GGA-PBEsol run on TaRuAl [P-62m] finished: density of states within about 0.2 eV of the Fermi level = 0.522 states/eV per atom, shear modulus (Hill average) = 80.36 GPa, Young's modulus (Hill average) = 214.5 GPa, elastic constant C11 = 340.4 GPa, elastic constant C12 = 190.7 GPa, elastic constant C13 = 149.7 GPa
HSE run on Mg2Si [Fm-3m], +2.4% uniaxial strain along [001] finished: calculated smallest direct gap = 2.373 eV, energy relative to the unstrained cell = 4.417 meV/atom, uniaxial stress, positive in tension = 2.767 GPa; vs experiment: unstrained Mg2Si (Fm-3m): smallest direct gap 2.17 eV (roughly, at 77 K, by reflectivity)
r²SCAN run on Pt2Zn2Si [No. 164] finished: density = 11.70 g/cm³, mean distance to the nearest neighbour = 2.512 Å, lattice constant a = 4.046 Å, lattice constant c = 5.500 Å, mean distance from the Si site to its 6 nearest neighbours = 2.475 Å
GFN1-xTB (tight binding) run on B2NP [P3m1] finished: bulk modulus = 218 GPa
GGA-PBEsol run on Mg2Bi3As [No. 5], lattice fixed to that of Mg2Sb3As finished: calculated band gap = 0.00 eV
r²SCAN run on Mg2Ni3PdAl2 [No. 107] finished: volume = 13.3 Å³/atom
r²SCAN run on SrGe4O9 [C2], on the lattice of CaGe4O9 finished: mean distance to the nearest neighbour = 1.805 Å, mean distance from the Sr site to its 7 nearest neighbours = 2.541 Å
r²SCAN run on Ga5N2As2Sb [No. 160], (0001)-plane biaxial strain: +1% (remark: without LO-TO splitting) finished: highest zone-center phonon frequency = 631 cm-1
optB88-vdW run on Sc4CS2 [Cmmm] finished: formation energy = -1.53 eV/atom
PET-OMat-S (machine-learned potential) run on CaAlSi [No. 129] finished: shear modulus (Hill average) = 25.86 GPa, Young's modulus (Hill average) = 65.59 GPa, elastic constant C11 = 70.77 GPa, elastic constant C12 = 30.80 GPa, elastic constant C13 = 35.73 GPa, elastic constant C33 = 79.67 GPa
SCAN+rVV10 run on ordered Mg0.25Zn0.5Cd0.25S0.5Se0.5 [No. 6] finished: hole mass (harmonic mean over directions) = 0.398 m_e, energy of mixing from MgCd3S2Se2 and MgZn3S2Se2 in the Pm structure = -1.047 meV/atom
GGA-PBEsol run on Hf3SnSe8 [No. 3] finished: calculated band gap = 0.00 eV
DFT-LDA run on K2ZnZrS4 [No. 10] (remark: without LO-TO splitting) finished: highest zone-center phonon frequency = 336 cm-1
GGA-PBEsol run on CdSn4Se5 [No. 87] finished: lattice constant a = 9.299 Å, lattice constant c = 5.928 Å, density = 6.362 g/cm³, mean distance to the nearest neighbour = 2.873 Å
r2SCAN+rVV10 run on Sc5Co4Pd [P4/mmm] (remark: doubtful: the cells may be in different spin or electronic states, so their differences needn't come from the stated change) finished: density of states within about 0.2 eV of the Fermi level = 0.481 states/eV per atom
LAK run on MgTi2Mo [No. 123] finished: formation energy = -0.02 eV/atom
optB86b-vdW run on ε-Cu3Sn [Pmmn] finished: calculated band gap = 0.00 eV; vs experiment: Cu3Sn (phase not stated): band gap 0 eV (a metal, no gap)
HSE run on CsLiSnBr5Cl [P1] finished: calculated band gap = 3.27 eV
HSE12s run on BaTi2Ir2 [No. 139] finished: density of states within about 0.2 eV of the Fermi level = 0.622 states/eV per atom
r2SCAN+SOC run on Ti6AlSb2 [No. 189] finished: formation energy = -0.47 eV/atom
HSE run on MoNiGe [Imma] finished: calculated band gap = 0.00 eV
HSE06+D3(BJ) run on Br4ICl3 [No. 44] (remark: doubtful: it relaxed to a cell whose proportions differ from the given one's by over 8%) finished: calculated band gap = 2.38 eV
HISS run on ordered Ba0.5Sr0.5La2CdO5 [No. 97], lattice fixed to that of BaSrLa4Zn2O10 finished: calculated band gap = 4.97 eV
WC run on HfTiVN3 [No. 156] finished: density of states within about 0.2 eV of the Fermi level = 0.508 states/eV per atom